DFT-PBEsol predicts that a neutral Al-on-Pt antisite in SrPtCuAl5 in Imm2 (32-atom cell, from the pure elements) has an energy of formation of 2.92 eV.
HISS gives the (100) surface of Y4Ru3Ni in I4/mmm (9.5 Å film) a work function of 3.49 eV.
DFT-HSE06 predicts that Rh substituting for Ga in chalcopyrite CuGaS2 in I-42d (1 in 8) has a calculated largest E_g near the Fermi energy of 0.934 eV and a calculated E_gap (HOMO-LUMO) of 0.000 eV. In the lab, undoped CuGaS2 (chalcopyrite, I-42d) shows a band gap of 2.43 eV.
r2SCAN+D3(BJ) predicts that YInI6 in C2 has an enthalpy of formation of -1.40 eV/atom.
mBEEF gives the (001) face of orthorhombic HNSr in Cmcm, orthorhombic (13.6-Å-thick slab) an E_vac − E_VBM of 2.93 eV.
r2SCAN+D4+SOC gives the (11-20) face of rhombohedral AuBa3 in R-3m, rhombohedral (6.9-Å-thick slab) an electronic density of states near the Fermi level (within about 0.2 eV) of 1.371 states/eV per atom.
DFT-HSE06 gives the (110) face of tetragonal LaNiSc2 in P4/mmm, tetragonal (4.6-Å-thick slab) a work function of 3.05 eV.
EAM (force field) gives orthorhombic CoPd2 in Immm, orthorhombic a volume of 13.7 Å^3/atom.
DFT-HSE06 predicts that the (001) face of tetragonal AlCo2Cu2 in I4/mmm, tetragonal (14.2-Å-thick slab) (remark: doubtful) has a work function of 4.35 eV.
r2SCAN+rVV10 predicts that a 2D sheet of rhombohedral cadmium bromide in R-3m, rhombohedral (4-layer slab) has an effective mass of electrons of 0.29 m0.
DFT-PBEsol gives a neutral Mg-on-Zn antisite in Mg7Zn in P-6m2 (48-atom cell, Zn-rich) an energy of formation of 0.01 eV.
DFT-PBEsol gives the (010) face of monoclinic O4TiV in P21/m, monoclinic (9.2-Å-thick slab) a work function of 4.81 eV.
DFT-HSE06 gives the (110) surface of AuAg4 in I4/m (13.6 Å film) (remark: doubtful) an electronic density of states near the Fermi level (within about 0.2 eV) of 0.239 states/eV per atom.
r2SCAN+SOC predicts that copper replacing magnesium (Cu_Mg) in orthorhombic MgS2TeZn2 in Imm2, orthorhombic (1 of 5 replaced) (remark: doubtful: it includes the strain energy of another functional's geometry) has a substitutional energy of 2.29 eV.
HSE06+D3(BJ) predicts that neutral sulfur on the selenium site (S_Se) (site 5 of 5) in monoclinic Nb2S3Se5W2 in Pm, monoclinic (pure-element reservoirs, 24-atom supercell) (remark: doubtful: it includes the strain energy of another functional's geometry) has an energy of formation of -0.38 eV.
WC gives cubic Ba3MgO in Pm-3m, cubic a calculated VBM–CBM gap of 0.00 eV.
DFT-HSE06 predicts that the (010) surface of Ta2Ni2GeSi in Pmc21 (21.2 Å film) has an electronic density of states near the Fermi level (within about 0.2 eV) of 0.440 states/eV per atom.
DFT-HSE06 predicts that monoclinic O6Sb2W in C2/m, monoclinic has a calculated VBM–CBM gap of 2.30 eV. Experiment gives O6Sb2W (P-1) a band gap of 2.42 eV (nanostructure, UV-vis absorption edge of a suspension).
DFT-PBEsol gives silver replacing indium (Ag_In) in tetragonal In2ZnZr3 in P4/mmm, tetragonal (1 of 18 replaced) an electronic density of states near the Fermi level (within about 0.4 eV) of 0.778 states/eV per atom.
r2SCAN+SOC predicts that ZrTi3Pt4Pd8 in I4/mmm has an enthalpy of formation of -0.80 eV/atom.
DFT-PBEsol predicts that fluorine replacing oxygen (F_O) (next to 1 Fe and 1 Ti) in rhombohedral BiFeO6SrTi in R3, rhombohedral (1 of 24 replaced) (remark: not the ground state) has a net μ_spin per cell of 19 Bohr magnetons and a largest on-site spin moment of 3.757 Bohr magnetons.
MACE-MPA-0 (machine-learned potential) predicts that tetragonal Al5Co4Nb in P4/mmm, tetragonal has an incompressibility of 187 GPa.
DFT-r2SCAN gives nickel replacing platinum (Ni_Pt) (next to 12 Pt) in cubic CuPt7 in Fm-3m, cubic (1 of 28 replaced) an a-axis length of 7.780 Å, an average of the 12 shortest interatomic distances from the doping site of 2.712 Å and a relative variation of the volume per atom of -0.969 %.
HLE17 predicts that a neutral O interstitial in Sr2ScRuO6 in C2/m (30-atom cell) (remark: not the ground state) has a net μ_spin per cell of 9 Bohr magnetons and a largest on-site spin moment of 2.044 Bohr magnetons.
DFT-PBEsol predicts that the (110) surface of AuSbTe in C2/c (8.4 Å film) has a surface energy of 0.28 J/m2.
DFT-r2SCAN predicts that the (10-10) surface of La3In2Ge in P-3m1 (14.0 Å film) has an average nearest-neighbor distance of 3.185 Å, an extent of the slab's atomic coordinates along the surface normal of 12.48 Å and a minimum distance between any two atoms of 3.087 Å.
vdW-DF-C09 gives potassium replacing strontium (K_Sr) in orthorhombic Al3GaPt4Sr2 in C222, orthorhombic (1 of 6 replaced) an electronic density of states near the Fermi level (within about 0.4 eV) of 0.448 states/eV per atom.
r2SCAN+rVV10 gives cadmium replacing scandium (Cd_Sc) in rhombohedral GaO6Sc3 in R-3, rhombohedral (1 of 12 replaced) a net μ_spin per cell of 1 Bohr magnetons and a largest on-site spin moment of 0.266 Bohr magnetons.
vdW-DF gives a (110)-oriented film of CaCuGaLa (about 10 Å thick, with barium in place of the outermost calcium) an electronic density of states near the Fermi level (within about 0.2 eV) of 0.644 states/eV per atom.
PBEsol+DMFT predicts that L10 VIr in P4/mmm has a largest persistent d-electron local moment in the paramagnet of 0.315 Bohr magnetons, a maximum short-time (τ = 0) d-shell moment of 1.866 Bohr magnetons and a quasiparticle mass enhancement factor m*/m_b of 1.277.
r2SCAN+rVV10 gives Cl substituting for O (site 4 of 6) in ZrW2O8 in Pmn21 (1 in 32) a net μ_spin per cell of 1 Bohr magnetons and a largest on-site spin moment of 0.376 Bohr magnetons.
SevenNet-0 (machine-learned potential) predicts that orthorhombic Cd3Mg2SSeTe3 in C2221, orthorhombic has an incompressibility of 40 GPa.